Crystal, Space group, Case, expt., Functional, Remark, Result
Zr2Ru3PdSi2Ge, Amm2, -, -, BEEF-vdW, -, mean atomic volume 16 A^3/atom
Bi2O2ClBr, -, "2D sheet, under an in-plane biaxial strain of -1%", -, DFT (r2SCAN), -, ionisation energy 7.6 eV
ZnMnGe (zinc manganese germanide), P4/nmm, -, -, PET-OMat-S (machine-learned potential), not the ground state, bulk modulus 107 GPa
chalcopyrite CdGeAs2, I-42d, -3.6% (100) biaxial strain, -, DFT (r2SCAN), -, E_strain 19.40 meV per atom; mean in-plane stress (negative in compression) -3.482 GPa
PtCo2, Fd-3m, spins up-up-down-down, -, vdW-DF2, -, DOS within ~0.2 eV of E_F 2.414 states/eV per atom; highest spin moment of any atom 1.403 μ_B; ΔE with respect to the parallel-spin start 235.2 meV per Co atom
C28H16N2, C2/c, under 6 GPa pressure, "C28H16N2 (C2/c) at ambient pressure: volume 10.38 Å³/atom (190 K, diffraction)", vdW-DF3-opt2, -, mean atomic volume 8 A^3/atom
W4AlGeC2, P-6m2, -, -, HSEsol, -, DOS within ~0.2 eV of E_F 0.411 states/eV per atom; shear modulus (VRH average) 110.3 GPa; E_VRH 287.2 GPa; elastic modulus C11 364.8 GPa; elastic modulus C12 117.7 GPa; elastic modulus C13 210.2 GPa
PbTaNbV2O11, R3m, +2% (0001) biaxial strain, -, DFT (r2SCAN), -, conduction-band effective mass 0.97 m_e
Fe-Au-Ni compound Fe2Au6Ni, C2/m, -, -, DFT-PBEsol, -, calculated bandgap energy 0.0 eV
K2HfHF5, Amm2, under 4 GPa pressure, -, DFT (r2SCAN), -, median optical transition energy 12.64 eV
Nb3SnO6, P6322, -, -, MACE-MPA-0 (machine-learned potential), -, bulk modulus 146 GPa
Ti-Mn-Al compound Ti3Mn8Al, P3m1, -, -, DFT (r2SCAN), -, ΔH_f 0.0 eV atom⁻¹
CaMg3Ti4N8, P1, -, -, DFT-PBEsol, -, mean atomic volume 13 A^3/atom
LaWO4 (lanthanum tungsten oxide), Cmmm, -, -, MACE-MPA-0 (machine-learned potential), -, shear modulus (VRH average) 49.06 GPa; E_VRH 132.5 GPa; Poisson's ratio (Hill) 0.350; polycrystalline P-wave velocity 5.469 km/s; transverse elastic wave velocity in the polycrystal 2.626 km/s; θ_D from elastic constants 356.1 K
HfTi7N8O4, Imm2, constrained to the HfZr7N8O4 lattice, -, PBEsol+U, -, calculated bandgap energy 1.4 eV
LaY2ScP4, Imma, -2.25% biaxial strain in the (001) plane, -, DFT (r2SCAN), -, mean atomic volume 23 A^3/atom
half-Heusler TiPtGe, F-43m, -0.75% uniaxial deformation along [110], -, rSCAN, doubtful, conduction-band effective mass 0.55 m_e
Rb2InAsBr6, R-3, -, -, PET-OMat-S (machine-learned potential), -, mean atomic volume 38 A^3/atom
K2Ti4O9, C2/m, -1.2% uniaxial strain along [010], unstrained K2Ti4O9 (C2/m): band gap 3.54 eV (optical absorption edge), DD-RSH-CAM, -, calculated bandgap energy 6.7 eV
TaPtSi, Pnma, -0.75% biaxial strain in the (001) plane, -, TASK, -, DOS within ~0.4 eV of E_F 0.450 states/eV per atom
Mn23C6, Fm-3m, at 3 GPa, -, DFT (r2SCAN), doubtful, total magnetic moment per atom 0.8 Bohr magnetons per atom
BiAt3, R-3, -, -, rev-vdW-DF2, -, mean atomic volume 45 A^3/atom
MgZnC (magnesium zinc carbide), P4_222, -, -, vdW-DF3-opt1, -, hole effective mass m_h* harmonically averaged over directions 0.152 m_e; energy relative to the ordered F-43m structure 94.87 meV per atom
CrAs2, Pnn2, at 2.5 GPa, -, MACE-MPA-0+D3(BJ) (machine-learned potential), doubtful: it relaxed to a cell whose proportions differ from the given one's by over 8%, mean atomic volume 16 A^3/atom